Computed values

With HSE12, we obtain for Nb2Au [Fmmm] a volume of 17.4 Å³ per atom. With PET-OMAD-S+D3(BJ) (machine-learned potential), we obtain for Mg3Se2S [Pm] a volume of 24.1 Å³ per atom. Calculations on TaNbN [P2_1/m, No. 11] with r2SCAN yield a volume of 13.6 Å³ per atom. Calculations on Pd3NiGe4 [Pm, No. 6] with r2SCAN yield a volume of 15.5 Å³ per atom. With PBEsol, we obtain for Y4Zn2SnSiN8 [Cm, No. 8] a volume of 15.6 Å³ per atom. With LDA, we obtain for Ca2LaYAl4Si4 [C2/m, No. 12] a volume of 20.7 Å³ per atom. With HSE06, we obtain for Pb4SnS4Te [I4mm] a volume of 28.8 Å³ per atom. With r2SCAN, we obtain for U3Ru2RhSn3 [P-6] (remark: doubtful) a volume of 21.0 Å³ per atom. With EAM (force field), we obtain for TaW6 [I4/mmm] a volume of 16.1 Å³ per atom. With MACE-MPA-0 (machine-learned potential), we obtain for Co4PtNi2 [R3m, No. 160] a volume of 11.9 Å³ per atom. Calculations on PdTe [R3m, No. 160] with SevenNet-l3i5 (machine-learned potential) yield a volume of 23.3 Å³ per atom. Experimentally, PdTe (P63/mmc) has a volume of 21.17 Å³/atom (diffraction). With r²SCAN+rVV10, we obtain for Mo2SeTe3 [C2/m, No. 12] a volume of 24.5 Å³ per atom. Calculations on TiV2Se6 [C2/m, No. 12] with rVV10 yield a volume of 21.9 Å³ per atom. With r²SCAN+SOC, we obtain for Y2Sc2AlN5 [C2/m, No. 12] a volume of 12.1 Å³ per atom. With HSE06, we obtain for MnCo5Ni4 [Pmmm, No. 47] (remark: doubtful) a volume of 12.0 Å³ per atom. With r2SCAN, we obtain for PbClBr [Pnma, No. 62] a volume of 28.1 Å³ per atom. With PBEsol, we obtain for CaTaIr [P4/nmm, No. 129] a volume of 23.0 Å³ per atom. Calculations on TaNbI6Br2 [C2, No. 5] with r²SCAN+rVV10 yield a volume of 34.3 Å³ per atom. Calculations on AlGa3PAs2Sb [P1, No. 1] with PET-OMat-S (machine-learned potential) yield a volume of 24.4 Å³ per atom. With r2SCAN, we obtain for SnSi2GeSe8 [C2, No. 5] a volume of 28.5 Å³ per atom. With r²SCAN+D3(BJ), we obtain for HfPt3Se8 [C2/m, No. 12] a volume of 23.0 Å³ per atom. Calculations on Y2Ru4BCP2 [C2/m, No. 12] with r2SCAN yield a volume of 14.8 Å³ per atom. With r2SCAN, we obtain for ZrMnZn3Cu [R3m, No. 160] a volume of 14.7 Å³ per atom. Calculations on KInTe2 [I-42d, No. 122] with r2SCAN yield a volume of 40.7 Å³ per atom. Experimentally, KInTe2 (I4/mcm) has a volume of 33.53 Å³/atom (diffraction).